First-principles data

According to DFT-PBE, orthorhombic Rb4NiBi2 [C222_1] has a cell volume per atom of 45 A^3/atom.
According to PBE+D3(BJ), monoclinic W2Nb2Se7Te [Pm] has a cell volume per atom of 21 A^3/atom.
At the PET-OMAD-S (machine-learned potential) level, trigonal In3AsSb2 [P3m1] shows a cell volume per atom of 32 A^3/atom.
According to PET-OMat-S (machine-learned potential), cubic HfMoCo4 [F-43m] has a cell volume per atom of 13 A^3/atom.
At the PBE+D3(BJ) level, hexagonal W3NbS8 [P-6m2] (under biaxial strain of -1.5% in the (0001) plane) shows a cell volume per atom of 17 A^3/atom.
At the PBE+D3(BJ) level, hexagonal SbNbAs2Br2 [P-6m2] shows a cell volume per atom of 26 A^3/atom.
At the EAM (force field) level, orthorhombic Ti2WAl5 [Pmm2] (under biaxial strain of +2% in the (001) plane) shows a cell volume per atom of 17 A^3/atom.
According to rev-vdW-DF2, hexagonal WMoO4 [P-6m2] (under 4 GPa) has a cell volume per atom of 11 A^3/atom.
At the DFT-PBEsol level, cubic KYSn2O6 [Fm-3m] shows a cell volume per atom of 13 A^3/atom.
According to DFT-PBE, orthorhombic RuCoPtSi6 [Imm2] (under biaxial strain of -0.75% in the (100) plane) has a cell volume per atom of 14 A^3/atom.
At the DFT (LDA) level, rhombohedral BaTiO3 [R3m] shows a cell volume per atom of 12 A^3/atom. As measured, BaTiO3 (R3m) has a volume of 12.83 Å³/atom (diffraction).
At the revPBE+D3(BJ) level, tetragonal MgPbS2 [P4/mmm] shows a cell volume per atom of 22 A^3/atom.
At the DFT-PBEsol level, hexagonal CrNbC2 [P-6m2] shows a cell volume per atom of 10 A^3/atom.
According to DFT (LDA), trigonal Al4Te2SeS [P3m1] (under 1 GPa) has a cell volume per atom of 25 A^3/atom.
According to DFT-PBE, ErV2Fe10 [Immm] has a cell volume per atom of 13 A^3/atom.
According to DFT-PBEsol, monoclinic MoCrSi2 [P2_1] has a cell volume per atom of 13 A^3/atom.
According to PET-OMat-S (machine-learned potential), In3Al3N2As4 [P3m1] has a cell volume per atom of 22 A^3/atom.
At the optB88-vdW level, tetragonal Sr2TiSnO6 [I4/m] shows a cell volume per atom of 13 A^3/atom.
At the rev-vdW-DF2 level, rhombohedral tetratin triphosphide (Sn4P3) [R-3m] (uniaxially strained by -0.75% along [11-20]) shows a cell volume per atom of 25 A^3/atom.
At the GFN1-xTB (tight binding) level, β-silicon nitride (uniaxially strained by -1% along [1-100]) shows a cell volume per atom of 11 A^3/atom. Experiment gives unstrained Si3N4 (P63/m) a volume of 10.40 Å³/atom (295 K, diffraction).
At the optB88-vdW level, cubic Ba2TiPbO6 [Fm-3m] shows a cell volume per atom of 15 A^3/atom.
At the DFT-PBEsol level, monoclinic potassium niobium oxide (KNbO3) [C2/m] shows a cell volume per atom of 16 A^3/atom. In the lab, KNbO3 (P4mm) shows a volume of 12.98 Å³/atom (diffraction).
At the bond-order (force field) level, orthorhombic CdZnTe2 [Pmm2] shows a cell volume per atom of 31 A^3/atom.
According to DFT-PBEsol, rock-salt vanadium mononitride has a cell volume per atom of 8 A^3/atom. Experimentally, it has a volume of 8.77 Å³/atom (diffraction).